Computed values

Q: What does revTPSS give for the potassium bismuth titanium oxide KBiTi₂O₆ (space group R3, rhombohedral)?
A: The onset of strong absorption (10 per μm) is 3.270 eV, the reflectance at 589 nm is 21.77 %, the refractive index at 589 nm is 2.749, the extinction coefficient at 589 nm is 0.000, the refractive index at 193 nm is 1.915 and the extinction coefficient at 193 nm is 1.696.

Q: What does HSE06 hybrid DFT give for Ag₂CdGeTe₃Se (space group Cm, monoclinic)?
A: The formation energy is -0.29 eV/atom.

Task: estimate the SevenNet-0 (machine-learned potential) result for Fe3Se4 (space group Fd-3m) (remark: not the ground state).
Answer: volume 18.3 Å³/atom
Measurements on Fe3Se4 (C2/m) find a volume of 17.70 Å³/atom (diffraction).

Task: estimate the PET-OMat-S (machine-learned potential) result for VTi₂SiC₄ (space group P3m1, trigonal).
Answer: shear modulus (Hill average) 64.16 GPa, Young's modulus (Hill average) 171.5 GPa, elastic constant C11 278.1 GPa, elastic constant C12 128.0 GPa, elastic constant C13 134.0 GPa and elastic constant C33 229.7 GPa

Task: estimate the r2SCAN+D3(BJ) result for KOsOCl₄ (space group C2/m, monoclinic) (+1.6% uniaxial strain along [010], other dimensions held) (remark: doubtful: the k-mesh, or the interpolation on it, may be too coarse).
Answer: net magnetic moment 0.14 μB/atom

Q: What does r2SCAN meta-GGA give for SnSiNi6Ge4 (space group P6/mmm) (remark: doubtful: it includes the strain energy of another functional's geometry)?
A: The formation energy is -0.18 eV/atom.

Q: What does SevenNet-l3i5 (machine-learned potential) give for Y2GaAl4Si (space group Amm2) (remark: doubtful: it relaxed to a cell whose proportions differ from the given one's by over 8%)?
A: The shear modulus (Hill average) is 28.25 GPa, the Young's modulus (Hill average) is 75.99 GPa, the Poisson's ratio (Hill average) is 0.345, the longitudinal speed of sound in a polycrystal is 5.357 km/s, the transverse speed of sound in a polycrystal is 2.606 km/s and the elastic Debye temperature is 325.9 K.

Task: estimate the HSE06 hybrid DFT result for Cs₃H₂F (space group Cmcm, orthorhombic).
Answer: volume 30.7 Å³/atom